Task: estimate the r2SCAN meta-GGA result for Co2Pt(1 1 0) surface (space group I4/mmm) (7.4 Å thick film).
Answer: E_vac − EF 4.9 eV

Q: What does OFR2 give for Ca4Pd3Zn (space group Pmm2)?
A: The mean density of states in a window of roughly ±0.4 eV centred on EF is 0.451 states/eV per atom.

Q: What does r2SCAN+D3(BJ)-ATM give for TiV2Si6(0 0 1) surface (space group C222) (19.1 Å thick film)?
A: The E_vac − EF is 4.2 eV.

Task: estimate the DFT (PBEsol) result for Sn2Si5C (space group Cm).
Answer: computed bandgap energy 0.0 eV

Q: What does HSE06 hybrid DFT give for a Cu_i⁰ center in lithium borohydride phase III (48-atom host supercell, chemical potentials taken from the elemental phases) (remark: doubtful: it includes the strain energy of another functional's geometry)?
A: The E_form is 2.8 eV.

Q: What does SevenNet-l3i5 (machine-learned potential) give for a Pt_Cu center in MgHfCu4 (space group F-43m) (1-in-16 replacement)?
A: The substitutional energy is -1.5 eV.

Task: estimate the r2SCAN meta-GGA result for Ga2Al3BSb5As (space group Cm).
Answer: D_calc 4.831 g/cm3, mean nearest-neighbor separation 2.479 Å, cell length a 21.74 Å, unit cell dimension b 4.191 Å, c-axis length 7.314 Å and β angle of the conventional unit cell 109.3 degrees

Q: What does HSE06 hybrid DFT give for a Pd_Ca⁰ center in CaPd2GeSi (space group P4/nmm) (30 atoms/cell)?
A: The mean density of states in a window of roughly ±0.4 eV centred on EF is 0.351 states/eV per atom.

Task: estimate the HSE06 hybrid DFT result for BSi2P (space group I-42d).
Answer: computed lowest direct bandgap 0.969 eV

Q: What does HSE06+D3 give for a freestanding sheet of Hf4ZrS10 (space group C2/m) (2-layer)?
A: The mean nearest-neighbor separation is 2.535 Å, the geometric thickness (center to center of the outermost atoms) is 8.920 Å and the mean interlayer spacing ⟨d⟩ is 6.038 Å.

Task: estimate the DFT-LDA result for a V_Au⁰ center (site 3 of 7) in Au14CuGe (space group Amm2) (32-atom host supercell, chemical potentials taken from the elemental phases) (remark: doubtful: it includes the strain energy of another functional's geometry).
Answer: E_form 0.8 eV

Task: estimate the r2SCAN meta-GGA result for N substituting for Ge (site 1 of 6) in SnGe3Si (space group Cm) (1 in 18).
Answer: computed HOMO-LUMO gap 0.000 eV

Task: estimate the PBE0 result for a Se_i⁰ center in Hf2S3Se (space group Pm) (24 atoms/cell).
Answer: computed maximum gap around the Fermi energy 2.142 eV and computed HOMO-LUMO gap 2.142 eV

Task: estimate the r2SCAN meta-GGA result for the (100) surface of Pt4Pd3 (space group Immm) (4.1 Å film).
Answer: surface energy σ 2.1 J/m²

Q: What does DFT (PBEsol) give for CoIrSi4 (space group P4/mmm)?
A: The mean density of states in a window of roughly ±0.4 eV centred on EF is 0.328 states/eV per atom.

Q: What does r2SCAN meta-GGA give for Co2AgCu (space group R-3m)?
A: The cell length a is 2.595 Å, the c-axis length is 26.49 Å, the D_calc is 9.328 g/cm3, the mean nearest-neighbor separation is 2.562 Å and the minimum interatomic distance is 2.550 Å.

Task: estimate the r2SCAN meta-GGA result for a Cr_Fe center (site 4 of 4) in Fe4PtPd2Ni3 (space group P4mm) (Cr doping level: 12.5%).
Answer: cell length a 2.665 Å, c-axis length 17.91 Å, mean distance between the dopant and its 12 nearest neighbours 2.561 Å and relative change in volume per atom 0.731 %

Task: estimate the r2SCAN meta-GGA result for Li3Al2GaS6 (space group Cm) (remark: doubtful).
Answer: electron band mass 0.43 m_0

Task: estimate the PET-OMat-S (machine-learned potential) result for a V_Al⁰ center (site 2 of 2) in Nb12InAl3 (space group Pmmm) (32-atom host supercell, chemical potentials taken from the elemental phases).
Answer: E_form 3.6 eV

Task: estimate the r2SCAN meta-GGA result for MoRu(1 0 0) surface (space group C2) (3.5 Å thick film).
Answer: surface energy σ 2.8 J/m²

Q: What does r2SCAN meta-GGA give for a V_Sc⁰ center (site 2 of 2) in Sc6Sb3AsSe2 (space group C2/m) (36 atoms/cell)?
A: The mean density of states in a window of roughly ±0.4 eV centred on EF is 0.270 states/eV per atom.

Task: estimate the r2SCAN+D3(BJ) result for a sheet of 1T-TiS2 (space group P-3m1) (2 layers).
Answer: computed bandgap energy 0.2 eV
Experiment gives TiS2 (P-3m1) a band gap of 1.0 eV (film, 1 layer, ARPES).

Q: What does HSEsol give for Y2RuFe3 (space group P6_3/mmc)?
A: The mean density of states in a window of roughly ±0.4 eV centred on EF is 0.510 states/eV per atom, the spin polarisation near the Fermi level is -39.00 % and the max. atomic spin moment ms is 2.947 μ_B.

Q: What does DFT (PBEsol) give for Mg2Sc3Ag (space group P4/mmm)?
A: The c33 is 68.18 GPa, the c44 is 49.85 GPa, the Poisson's ratio (Hill) is 0.280, the speed of sound (longitudinal, polycrystalline) is 5.180 km/s, the polycrystalline shear wave velocity is 2.862 km/s and the θD from elastic constants is 342.0 K.

Q: What does r2SCAN meta-GGA give for Ir2Co4Pt (space group C2)?
A: The cell length a is 4.492 Å, the unit cell dimension b is 18.60 Å, the c-axis length is 2.688 Å, the D_calc is 15.05 g/cm3, the mean nearest-neighbor separation is 2.573 Å and the average distance from Pt to its 12 nearest neighbors is 2.654 Å.

Q: What does HSE06 hybrid DFT give for Ni2GaS3(0 1 0) surface (space group Cc) (16.2 Å thick film)?
A: The mean density of states in a window of roughly ±0.2 eV centred on EF is 0.417 states/eV per atom.

Task: estimate the DFT (PBEsol) result for FeCo5 (space group P-3m1).
Answer: cell length a 3.922 Å, c-axis length 4.814 Å, D_calc 9.076 g/cm3, mean nearest-neighbor separation 2.387 Å and minimum interatomic distance 2.384 Å

Q: What does SevenNet-l3i5 (machine-learned potential) give for ScNi2Ge2 (space group I4/mmm)?
A: The bulk elastic modulus is 116 GPa.

Task: estimate the DFT (PBEsol) result for CoNiCu3(11-20) surface (space group R3m) (3.7 Å thick film).
Answer: surface energy σ 2.3 J/m²

Task: estimate the PBEsol+DMFT result for a neutral Mn vacancy in Mn2FeInN (space group P4/mmm) (30-atom cell).
Answer: long-time d-shell moment in the paramagnet (maximum over sites) 3.153 μ_B and highest instantaneous on-site magnetic moment of the d electrons 3.406 μ_B

Q: What does DFT (PBEsol) give for Cu2ZrSSeTe (space group P-1)?
A: The computed HOMO-LUMO gap is 0.024 eV.

Q: What does PET-OMAD-S (machine-learned potential) give for Zr4BTe4(0 1 0) surface (space group C2/m) (7.5 Å thick film)?
A: The surface energy σ is 1.2 J/m².